Computed values

At the LDA level, fluorite-type PtGa2 (Fm-3m) shows a volume of 17 Å³ per atom. When it is measured, the volume is 17.21 Å³/atom (diffraction).
At the AM05 level, ScAlN2 (R-3m) (-1.6% biaxial strain in the (0001) plane) shows a volume of 9 Å³ per atom.
According to SCAN, fcc Rh has a volume of 14 Å³ per atom. In the lab, it shows a volume of 13.75 Å³/atom (diffraction).
At the optB88-vdW level, CsCl-type VRu shows a volume of 14 Å³ per atom. As measured, it has a volume of 13.37 Å³/atom (diffraction).
At the EAM (force field) level, beta-CoAl (-1.5% biaxial strain in the (001) plane) shows a volume of 13 Å³ per atom.
At the PET-OMAD-S (machine-learned potential) level, zinc-blende ZnSe (F-43m) shows a volume of 22 Å³ per atom. In experiments on it, the volume is 22.76 Å³/atom (diffraction).
According to PET-OMAD-S (machine-learned potential), Hf3TiN4 (P4/mmm) has a volume of 11 Å³ per atom.
According to PBEsol, orthorhombic ordered Si0.75Ge0.25O2 (Immm) has a volume of 8 Å³ per atom.
According to PBE, cubic W (Im-3m) has a volume of 16 Å³ per atom. In experiments on it, the volume is 15.85 Å³/atom (diffraction).
According to PBEsol, antifluorite Mg2Sn has a volume of 26 Å³ per atom. Measurements on it find a volume of 25.80 Å³/atom (diffraction).
At the SCAN level, rock-salt NaBr (Fm-3m) (-1.5% biaxial strain in the (110) plane) shows a volume of 26 Å³ per atom. Experiment gives unstrained NaBr (Fm-3m) a volume of 26.65 Å³/atom (305 K, diffraction).
According to PBEsol, Ruddlesden-Popper Ba2SnO4 (I4/mmm) (-0.8% uniaxial strain along [001]) has a volume of 16 Å³ per atom. In the lab, unstrained Ba2SnO4 (I4/mmm) shows a volume of 16.17 Å³/atom (diffraction).
According to PBEsol, trigonal N2 Si1 Zn1 (P3m1) (at 4.5 GPa) has a volume of 10 Å³ per atom.
At the PET-OMAD-S (machine-learned potential) level, cubic In1 Nb3 (Fm-3m) shows a volume of 18 Å³ per atom. In experiments on In1 Nb3 (Pm-3n), the volume is 18.64 Å³/atom (diffraction).
According to PET-OMAD-S (machine-learned potential), L11 AgSbTe2 has a volume of 27 Å³ per atom. As measured, AgSbTe2 (P4/mmm) has a volume of 27.91 Å³/atom (293 K, diffraction).
According to PBEsol, CaCN2 (R-3m) (-0.8% biaxial strain in the (0001) plane) has a volume of 14 Å³ per atom. When unstrained CaCN2 (R-3m) is measured, the volume is 14.54 Å³/atom (diffraction).